Computed values

Compound & Space group & Case & Functional & Remark & Result & measured \\
\hline
L12 Ag$_{3}$Mg(111) slab & Pm$\bar{3}$m & 4.7 Å thick layer & PBEsol & doubtful & electron work function 4.15 eV & - \\
MoTe2 & - & sheet & revTPSS & - & E$_{vac}$ − E$_{VBM}$ 4.97 eV & - \\
NbTa$_{5}$N$_{6}$(10$\bar{1}$0) slab & P$\bar{6}$2m & 9.0 Å thick layer & PBE & - & electron work function 4.72 eV & - \\
SnSiO$_{4}$ & C222$_{1}$ & Ta at the Sn position (TaSn), site fraction 1/4 & PBEsol & - & calculated max. energy gap near E$_{F}$ 3.064 eV; calculated E$_{LUMO}$ − E$_{HOMO}$ 0.000 eV & - \\
GaIn$_{3}$P$_{4}$ & P$\bar{4}$3m & - & PBE0@PBE & - & calculated band gap 1.92 eV & In0.75Ga0.25P (P63mc): band gap 1.6 eV (nanostructure, 10 K, photoluminescence assigned to band-to-band emission) \\
CdI2-type CoO$_{2}$ & - & - & optB88-vdW & doubtful: the pseudopotential, basis or grid may have caused an error & net spin moment 0.26 μ_B/atom & - \\
AlGa$_{2}$PAs$_{2}$(100) slab & I$\bar{4}$m2 & 7.9 Å thick layer & HSE06@PBE & - & E$_{vac}$ − E$_{VBM}$ 5.59 eV & - \\
NaPF$_{6}$(001) slab & Fm$\bar{3}$m & 3.9 Å thick layer & PBE+D3(BJ) & - & calculated minimum vertical band gap 7.108 eV & - \\
InAg$_{3}$ & C2/m & - & optB88-vdW & doubtful & DOS within ~0.2 eV of E$_{F}$ 0.281 states/eV per atom & - \\
KCsH$_{2}$F$_{4}$ & I422 & - & PBEsol & - & formation energy -2.31 eV/atom & - \\
AlScBiLaO$_{6}$ & R3 & - & PBE & doubtful & harmonic average of the effective mass of holes over crystal directions 4.746 mₑ & - \\
Sb$_{2}$Te$_{3}$ & Pnma & free-standing 2D crystal, thickness of 2 layers & MACE-MPA-0+D3(BJ) (machine-learned potential) & - & cleavage energy E$_{cl}$ 0.54 J/m^2 & - \\
body-centered tetragonal ZnO(100) slab & - & 8.3 Å thick layer & HSE06@PBE & doubtful: differences from other cells or methods may come from unequal k-meshes, smearings or other settings & calculated minimum vertical band gap 2.888 eV & bulk ZnO (P63mc): band gap 3.4 eV \\
Al$_{2}$InAs$_{3}$(11$\bar{2}$0) slab & P3m1 & 6.2 Å thick layer & WC & doubtful: it includes the strain energy of another functional's geometry & E$_{surf}$ 0.70 J/m^2 & - \\
NbVO$_{4}$(100) slab & P$\bar{4}$2$_{1}$m & 9.4 Å thick layer & PBE & - & average nearest-neighbor distance 1.906 angstrom; geometric slab thickness excluding atomic radii 9.194 angstrom; shortest interatomic distance 1.855 angstrom & - \\
SiGe(001) slab & C2/c & slab thickness 11.1 Å, H-passivated & HSE06@PBE & - & calculated minimum vertical band gap 1.743 eV & - \\
Cd$_{2}$Zn$_{2}$Se$_{3}$Te & P3m1 & neutral Zn vacancy (VZn) (next to 1 Se and 3 Te), supercell size: 32 atoms, reference: pure elements & PBEsol & - & formation energy 2.39 eV & - \\
vacancy-ordered double perovskite PtCs$_{2}$Br$_{6}$ & - & - & PET-OMAD-S (machine-learned potential) & - & average volume per atom 33.3 Å^3/atom & - \\
MoTiN(110) slab & Imma & 7.4 Å thick layer & PBEsol & - & E$_{surf}$ 2.92 J/m^2 & - \\
Cu$_{2}$Pt & C2/m & - & PBE & - & shortest interatomic distance 2.592 angstrom & - \\
LaLi$_{4}$Rb(11$\bar{2}$0) slab & P6/mmm & 7.8 Å thick layer & revPBE & doubtful: it includes the strain energy of another functional's geometry & E$_{surf}$ 0.26 J/m^2 & - \\
Bi$_{3}$SbSe$_{2}$Te$_{4}$ & Pm & free-standing 2D crystal, thickness 1 layer & PBE+D3(BJ) & - & cleavage energy E$_{cl}$ 0.43 J/m^2 & - \\
Al2GaBNP3 & Amm2 & neutral O interstitial, 32-atom cell, from the pure elements & MACE-MPA-0 (machine-learned potential) & - & formation energy -2.64 eV & - \\
anti-NiAs-type NbN & - & neutral N vacancy (VN), 36-site supercell, μ_Nb at the Nb-rich limit & r2SCAN & - & formation energy 0.57 eV & - \\